DFT results

We ran r2SCAN+rVV10 on Sr/Sn co-substituted wurtzite AlN with cation-site fractions of 8.33% Sr and 8.33% Sn (zero stress, one Al40Sr4Sn4N48 special quasirandom structure (SQS)) (remark: not checked against measurements) and found that its lattice constant a is 3.205 Å and its c lattice parameter is 5.130 Å.
When (Al, Cl) co-doped rutile TiO2 with 1 Al replacing Ti and 1 Cl replacing O in 8 formula units (most stable of the configurations tested, unstressed, monoclinic Cm, axes as in ideal rutile with a ≤ b) is calculated with GGA-PBEsol (remark: not checked against measurements), the a is 4.679 Å, the b-axis length is 4.679 Å, the unit cell parameter c is 2.958 Å, the volume per f.u. is 32.30 Å^3 and the greatest deviation of any interaxial angle from 90° is 4.0 °.
When a rocksalt (RS) Al0.75Sc0.25N supercell with 18.8 substitutional Mg atoms per 100 cation sites and 6.25 compensating vacancies per 100 N sites (zero stress, one Al27Sc12Mg9N45 special quasirandom structure (SQS)) is calculated with r2SCAN+rVV10 (remark: not checked against measurements), the lattice constant a is 4.235 Å.
When CaTiO3 crystallized in a perovskite lattice (orthorhombic Pnma film, (001) epitaxy, isotropic in-plane strain 0%, pseudocubic axes b ≥ a) is calculated with r2SCAN+rVV10 (remark: not checked against measurements), the a is 3.809 Å, the b-axis length is 3.809 Å, the unit cell parameter c is 3.811 Å, the volume per f.u. is 55.28 Å^3, the mean metal–anion–metal bridging angle between octahedra is 154.3 ° and the greatest deviation of any interaxial angle from 90° is 0.9 °.
When L12 TiPd3 is calculated with RPBE, the a is 3.957 Å. In the lab, it shows a = 3.82 Å (diffraction).
We ran r²SCAN on Y,Si-codoped polar orthorhombic (Pca2_1) HfO2 with Y on 6.25% and Si on 3.12% of the cation sites and compensating vacancies on 1.56% of the O sites (zero stress, one Hf29Y2SiO63 special quasirandom structure (SQS)) (remark: not checked against measurements) and found that its lattice constant a is 5.256 Å, its b-axis lattice constant is 5.049 Å and its c lattice parameter is 5.081 Å.
We ran LDA on polar orthorhombic (Pca21) HfO2 with Nd on 6.25% of the cation sites and compensating vacancies on 1.56% of the O sites ((001) film at +2% biaxial strain, one quasi-random Hf30Nd2O63 cell) (remark: not checked against measurements) and found that its lattice constant a is 5.310 Å, its b-axis lattice constant is 5.100 Å and its c lattice parameter is 4.970 Å.
When wurtzite-type Al0.75Sc0.25N containing Hf at 6.25% of cation sites and charge-balancing cation vacancies at 2.08% of cation sites ((0001) film, 0% epitaxial strain, one Al32Sc12Hf3N48 SQS supercell) is calculated with GGA-PBEsol (remark: not checked against measurements), the lattice constant a is 3.282 Å and the c lattice parameter is 4.902 Å.
When Bi-substituted polar orthorhombic HfO2 with Bi on 12.5% of cation sites and 3.12% of the O sites vacant to compensate it (zero stress, one Hf28Bi4O62 special quasirandom structure (SQS)) is calculated with GGA-PBEsol (remark: not checked against measurements), the lattice constant a is 5.311 Å, the b-axis lattice constant is 5.074 Å and the c lattice parameter is 5.101 Å.
We ran r2SCAN+rVV10 on Li/B co-substituted wurtzite ZnO with cation-site fractions of 25% Li and 25% B (zero stress, one Zn24Li12B12O48 special quasirandom structure (SQS)) (remark: not checked against measurements) and found that its lattice constant a is 3.065 Å and its c lattice parameter is 4.920 Å.
When Sr-substituted polar orthorhombic Hf0.5Zr0.5O2 with Sr on 3.12% of cation sites and 1.56% of the O sites vacant to compensate it ((001) film, -3% epitaxial strain, one Zr16Hf15SrO63 SQS supercell) is calculated with LDA (remark: not checked against measurements), the lattice constant a is 5.051 Å, the b-axis lattice constant is 4.853 Å and the c lattice parameter is 5.151 Å.
When ε-titanium hydride (I4/mmm) is calculated with r²SCAN, the a is 3.191 Å and the unit-cell parameter c is 4.185 Å. In experiments on it, a = 3.193, c = 4.267 Å (diffraction).
We ran GGA-PBEsol on wurtzite AlN with Sc on 50% of the cation sites, with the dopants filling adjacent basal planes in turn (stress-free, Al24Sc24N48 cell) and found that its lattice constant a is 3.305 Å and its c lattice parameter is 5.173 Å.
When the Ruddlesden-Popper phase Ba2TiO4 ((001) film at +2% biaxial strain, space group Cmcm, the ideal Ruddlesden-Popper cell's axes a ≤ b) is calculated with LDA (remark: not checked against measurements), the a is 4.022 Å, the b-axis length is 4.022 Å, the unit cell parameter c is 12.899 Å, the volume per f.u. is 104.35 Å^3 and the mean metal–anion–metal bridging angle between octahedra is 175.7 °.
We ran r²SCAN on LuPd2Si (Pnma) (a > b > c setting) and found that its a is 7.162 Å, its cell length b is 6.952 Å and its unit-cell parameter c is 5.422 Å.
When wurtzite AlN containing 16.7 at.% dysprosium relative to total cations (zero stress, one Al40Dy8N48 special quasirandom structure (SQS)) is calculated with r2SCAN+rVV10 (remark: not checked against measurements), the lattice constant a is 3.223 Å and the c lattice parameter is 5.085 Å.